C3 Co1 N1 P2 Sr3 [No. 6] was studied in r2SCAN+rVV10, where its mean atomic volume equals 21 Å³ per atom.

C5 Ca4 Fe1 Ni2 [No. 12] was studied in PET-OMat-S (machine-learned potential) (remark: not the ground state), where its mean atomic volume equals 16 Å³ per atom.

C4 Hf2 Si1 Zr1 [No. 156] was studied in hybrid DFT (HSE06), where its mean atomic volume equals 15 Å³ per atom.

Ta3MnIr4 [Cmmm] was studied in PET-OMat-S (machine-learned potential), where its mean atomic volume equals 15 Å³ per atom.

Within hybrid DFT (HSE06), I3 In1 K1 [No. 146] is found to have a mean atomic volume of 46 Å³ per atom.

Within rev-vdW-DF2, Ti2Pt2Se3STe4 [P1] (remark: doubtful: it relaxed to a cell whose proportions differ from the given one's by over 8%) is found to have a mean atomic volume of 23 Å³ per atom.

Al1 Fe2 Ti1 [No. 225] was studied in DFT (r2SCAN), where its mean atomic volume equals 12 Å³ per atom.

Os2 S1 Sb2 Te1 [No. 2] was studied in PET-MAD-S 1.6 (machine-learned potential), where its mean atomic volume equals 21 Å³ per atom.

PbTe [Cmcm] was studied in PET-OMAD-S (machine-learned potential), where its mean atomic volume equals 34 Å³ per atom. In experiments on PbTe (Fm-3m), the volume is 33.36 Å³/atom (120 K, diffraction).

Ag1 S1 Sc1 Se2 Sr1 [No. 63] was studied in hybrid DFT (HSE06), where its mean atomic volume equals 23 Å³ per atom.

Within DFT-PBEsol, Sr2AlPbBi4 [Pmma] is found to have a mean atomic volume of 30 Å³ per atom.

Within PET-OMat-S (machine-learned potential), In3Ga5NAs7 [P1] is found to have a mean atomic volume of 22 Å³ per atom.